First-principles data

Si2GeC3 [Cm, #8] | r²SCAN | direction-averaged hole mass mh (harmonic mean) 0.621 m_e
CoPtTi2Si4 [Pm] | GGA-PBEsol | volume per atom 13.9 Å³ per atom
Sr2CuNiO3Se [P4/nmm, #129] | HSE03 | calculated electronic band gap 0.00 eV
HfIrGa5 [P4/mmm, #123] | PET-MAD-S 1.6 (machine-learned potential) (remark: without LO-TO splitting) | maximum zone-center phonon frequency (no LO-TO splitting) 238 1/cm
W2SSe3 [P3m1, #156] | r²SCAN+rVV10 | calculated min. direct gap 1.339 eV
HfGeO4 [Cmmm] | GGA-PBEsol | volume per atom 10.9 Å³ per atom [experimental value: HfGeO4 (I41/a): volume = 10.34 Å³/atom (diffraction)]
C4F6 [R-3m, #166], 6 GPa | HSE06+D3 (remark: doubtful) | average electron effective mass 3.13 m_e
Hf2ZrGeO8 [C2/m, #12] | TASK | calculated electronic band gap 3.84 eV
AgCu7 [Fm-3m, #225] | N12 | incompressibility 130 GPa
Mg2TiAl [P4/mmm, #123] | GGA-PBEsol | D(E) averaged from about 0.2 eV below to about 0.2 eV above EF 0.584 states/eV per atom | ⟨vF⟩ 3.743 10⁵ m/s | Voigt–Reuss–Hill shear modulus 47.08 GPa | Hill Young's modulus EH 116.2 GPa | stiffness matrix element C11 105.2 GPa | stiffness matrix element C12 72.03 GPa
CuHg2GaSe4 [Ama2, #40] | LDA (remark: doubtful: it includes the strain energy of another functional's geometry) | ΔE relative to the I-4 configuration 10.92 meV per atom
V5MoSi2 [P-4m2, #115] | PET-OMat-S (machine-learned potential) | volume per atom 13.3 Å³ per atom
Ge2H7NS [Cc, #9] | evGW0@r²SCAN | calculated min. direct gap 5.075 eV
ZrTi2PdSi4 [Pm, #6], biaxially strained by +1.6% in the (010) plane | GGA-PBEsol | volume per atom 15.4 Å³ per atom
KNbO3 [Pm-3m], +1% uniaxial strain along [001], other dimensions held | HSE06+BSE | reflectance R at λ = 589 nm 20.63 % | real refractive index (589 nm) 2.664 [experimental value: unstrained KNbO3 (Amm2): refractive index = 2.21 (single crystal)]
C6H6N4O2 [P-1, #2], biaxially strained by -1.5% in the (001) plane | rVV10 | calculated min. direct gap 2.394 eV
ScInS3 [P2/m, #10] | HSE06 | formation energy from the elements -1.11 eV/atom
MgZn5Se2Te4 [P3m1, #156], biaxially strained by +2.4% in the (0001) plane | HSE06 | average electron effective mass 0.15 m_e
Pt3Ni [P4/mmm, #123], +1.6% strain along [001], no Poisson relaxation | vdW-DF-C09 | magnetic moment 0.33 μB/atom
IrCo2Ni8 [C2/m, #12], -3% [010] uniaxial strain | r²SCAN | magnetic moment 0.93 μB/atom
AuPt2CoGe2 [P-6m2, #187] | r²SCAN | wavenumber of the lowest-lying optical phonon at the Brillouin zone centre (negative if imaginary) -116.7 1/cm
ZrSnSe2Te2 [P2/m, #10] | rVV10 | ⟨d⟩ from the Zr site to its 6 NNs 2.807 Å
FeIrPdGa [F-43m] | TM | D(E) averaged from about 0.2 eV below to about 0.2 eV above EF 0.804 states/eV per atom | ⟨vF⟩ 2.633 10⁵ m/s | spin polarisation of the electronic states near the Fermi level -62.20 % | largest atomic spin magnetic moment 3.051 μ_B
La2InO2 [I4/mmm, #139], biaxially strained by -1.6% in the (001) plane | GGA-PBEsol (remark: doubtful: the average over energy may be far from the value at the Fermi level itself, and can even change the other way) | D(E) averaged from about 0.2 eV below to about 0.2 eV above EF 0.968 states/eV per atom
Sc3Ru2Pt [P4/mmm, #123] | MACE-MPA-0 (machine-learned potential) (remark: without LO-TO splitting) | maximum zone-center phonon frequency (no LO-TO splitting) 281 1/cm
beta-mercury(II) sulfide [F-43m, #216], +1.2% [110] uniaxial strain | r²SCAN | energy difference ΔE with respect to the unstrained lattice 0.445 meV per atom | longitudinal stress in uniaxial tension (+) or compression (−) 0.489 GPa
beta-elemental tin, +1.2% [001] uniaxial strain | GGA-PBEsol | D(E) averaged from about 0.2 eV below to about 0.2 eV above EF 0.469 states/eV per atom | ⟨vF⟩ 12.66 10⁵ m/s | energy difference ΔE with respect to the unstrained lattice 0.612 meV per atom | longitudinal stress in uniaxial tension (+) or compression (−) 0.826 GPa
ZrPdCuIn [P4_2/mmc, #131] | PET-OMAD-S (machine-learned potential) | volume per atom 16.8 Å³ per atom
TiMoReSe6 [Cm, #8], biaxially strained by -3.6% in the (010) plane | rev-vdW-DF2 | D(E) averaged from about 0.2 eV below to about 0.2 eV above EF 0.272 states/eV per atom | energy difference ΔE with respect to the unstrained lattice 20.50 meV per atom | average in-plane stress (tensile positive) -4.611 GPa
germanium oxide [C2/m, #12] | HSE06 | calculated min. direct gap 4.332 eV [experimental value: GeO2 (rutile, P42/mnm): band gap = 4.68 eV (10 K, optical absorption)]
Pb2ScBiO6 [R-3, #148], +1.5% [0001] uniaxial strain | HSE06 | average Poisson strain -0.279 %
EuTaO4 [C2/c] | SevenNet-0 (machine-learned potential) | volume per atom 13.3 Å³ per atom